- InGaZnO4 [R3m], +0.75% uniaxial strain along [1-100]: DFT (PBEsol) (remark: without LO-TO splitting) top optical phonon 626 cm⁻¹
- YNi6P4 [P-6m2]: r2SCAN-L (remark: doubtful: it includes the strain energy of another functional's geometry) energy of formation -0.7 eV per atom
- AlGaS2 [Cm, no. 8]: DD-PBE0 theoretical band gap 2.8 eV
- K3NbO4 [I4/mmm]: DFT (PBEsol) (remark: doubtful) mean electron mass 0.40 electron masses
- Te2Se [Cmcm, no. 63]: DFT-LDA (remark: doubtful: it includes the strain energy of another functional's geometry) energy relative to the R3m structure 38.97 meV/atom
- calcium ferrate(VI) [I-4, no. 82], on the lattice of CaRuO4: r2SCAN+rVV10 net moment 0.0 μB per atom
- RbNa2TeH [P4/mmm]: r2SCAN meta-GGA mean electron mass 0.43 electron masses
- Ba3CoN2O [P4/mmm, no. 123]: PBEsol+SOC density of states within about 0.2 eV of the Fermi level 0.572 states/eV per atom, largest spin moment on one atom 1.319 μB, largest orbital moment on one atom, in size 0.116 μB
- Pt3Au2 [P-3m1], +1% biaxial strain in the (11-20) plane: LDA (VWN) density of states within about 0.2 eV of the Fermi level 0.974 states/eV per atom
- SrGeNb2O8 [C2/m], -3% biaxial strain in the (001) plane: HSE06 hybrid DFT theoretical smallest direct gap 5.923 eV, energy relative to the unstrained cell 11.00 meV/atom, mean in-plane stress, positive in tension -3.816 GPa
- zinc hexafluorotitanate [Fm-3m, no. 225]: DFT (PBEsol) (remark: doubtful) mean electron mass 6.49 electron masses
- rhombohedral LAO, +0.8% biaxial strain in the (10-10) plane: r2SCAN meta-GGA energy relative to the unstrained cell 1.064 meV/atom, mean in-plane stress, positive in tension 2.749 GPa
- LiMgH3 [R3c, no. 161]: HSE06 hybrid DFT theoretical band gap 5.1 eV
- Y3AuZn2 [P4/mmm]: HSE06 hybrid DFT (remark: without LO-TO splitting) top optical phonon 157 cm⁻¹
- Ca10CuAg [I4/mmm, no. 139]: SOGGA11 volume 41 Å³ per atom
- Pb2CaBiBr2Cl [P4/mmm]: OFR2 density of states within about 0.2 eV of the Fermi level 0.156 states/eV per atom
- chalcopyrite LGSe: GW (G₀W₀@r2SCAN) theoretical smallest direct gap 3.758 eV [experiment: band gap 3.4 eV (powder, optical band gap)]
- Cs3RbPb4I12 [Pm, no. 6]: r2SCAN meta-GGA bulk modulus 13 GPa
- CaVB4 [P6/mmm, no. 191]: SevenNet-0 (machine-learned potential) energy of formation -0.5 eV per atom
- CuC2P3 [Cmcm, no. 63]: r2SCAN+D3(BJ) volume 16 Å³ per atom
- AgCuSb2 [Amm2]: DFT (PBEsol) (remark: without LO-TO splitting) top optical phonon 198 cm⁻¹
- Rb3TaTeSePo2 [Cm, no. 8]: r2SCAN meta-GGA mean electronic relative permittivity 4.513, long-wavelength refractive index (mean over directions) 2.124
- ZrSiC2 [P3m1, no. 156], -1.2% biaxial strain in the (0001) plane: r2SCAN0 theoretical band gap 2.0 eV
- CrGa2 [P6/mmm]: OFR2 density of states within about 0.2 eV of the Fermi level 0.514 states/eV per atom, mean Fermi velocity 4.554 10⁵ m/s, spin polarisation near the Fermi level 28.38 %, largest spin moment on one atom 3.089 μB
- Nd2Ni2GeSi [P-6m2, no. 187]: DFT (PBEsol) (remark: doubtful) density of states within about 0.2 eV of the Fermi level 2.061 states/eV per atom
- SrCu2O2 [I41/amd, no. 141], -2% uniaxial strain along [001]: DFT (PBEsol) lowest optical phonon at the zone centre (negative if imaginary) 51.26 cm⁻¹, mean electronic relative permittivity 6.288, long-wavelength refractive index (mean over directions) 2.508, birefringence (extraordinary less ordinary index) -0.067
- Bi7SbO12 [P1, no. 1]: r2SCAN meta-GGA mean electronic relative permittivity 5.090, long-wavelength refractive index (mean over directions) 2.256
- Au2B [Pnnm, no. 58]: AM05 density of states within about 0.2 eV of the Fermi level 0.326 states/eV per atom
- Cd4ZnSTe4 [R3m, no. 160]: HISS volume 31 Å³ per atom
- NaRhS2 [P-3m1, no. 164]: PET-OMAD-S (machine-learned potential) volume 18 Å³ per atom
- InGa4PAs4 [R3m, no. 160], at 1 GPa: HSE06 hybrid DFT (remark: without LO-TO splitting) top optical phonon 371 cm⁻¹
- tetragonal copper cadmium germanium selenide, -3.6% biaxial strain in the (001) plane: GAM (remark: without LO-TO splitting) top optical phonon 250 cm⁻¹ [experiment: unstrained Cu2CdGeSe4 (Pmn21): highest zone-centre phonon 277 cm⁻¹ (powder, 295 K, micro-Raman)]